tetragonal AgCuSc₂S₄ (space group I-42m, #121)
functional: DFT (PBEsol)
remark: without LO-TO splitting
highest optical phonon frequency at Γ: 348 cm^-1

InAlCl6 (space group C2)
functional: PET-MAD-S 1.6+D3(BJ) (machine-learned potential)
frequency of the lowest Γ-point optical mode (negative values denote imaginary frequencies): 83.09 cm^-1

rhombohedral ordered Cs₁.₅Li₁.₅P (space group R-3m, #166)
functional: SCAN+rVV10
theoretical minimum direct energy gap: 2.030 eV

orthorhombic yttrium niobate (space group Cmmm, #65)
functional: HSE06 hybrid DFT
theoretical electronic band gap: 3.88 eV
lab value: YNbO4 (monoclinic fergusonite, C2/c): band gap = 4.55 eV (powder, UV-vis diffuse reflectance)

orthorhombic V₂Al (space group Cmcm, #63), +2% biaxial strain in the (010) plane
functional: HISS
theoretical electronic band gap: 0.00 eV

Ag2SbAlTe4 (space group I-4)
functional: r2SCAN meta-GGA
frequency of the lowest Γ-point optical mode (negative values denote imaginary frequencies): 21.45 cm^-1

orthorhombic VW (space group Cmmm, #65)
functional: PBEsol+DMFT
largest lasting magnetic moment of any d shell in the paramagnetic regime: 0.234 μ_B
largest instantaneous d-shell magnetic moment: 1.842 μ_B
QP mass enhancement: 1.203

orthorhombic KBa₂BiO₅ (space group Immm, #71), -1% biaxial strain in the (010) plane
functional: DFT (PBEsol)
volume per atom: 18.3 Å³ per atom

tetragonal LiZn₂ScO₄ (space group I-42m, #121)
functional: r2SCAN+D3(BJ)
directionally averaged hole effective mass (harmonic mean): 2.685 m_0

cubic ordered Mg₀.₅Zn₀.₅RbF₃ (space group Fm-3m, #225)
functional: r2SCAN meta-GGA
effective mass of electrons: 0.51 m_0

orthorhombic BeCdSSe (space group Pmm2, #25)
functional: WC
remark: doubtful: it includes the strain energy of another functional's geometry
formation energy from the elements: -0.70 eV per atom

trigonal SrInBi (space group P3m1, #156)
functional: WC
volume per atom: 34.0 Å³ per atom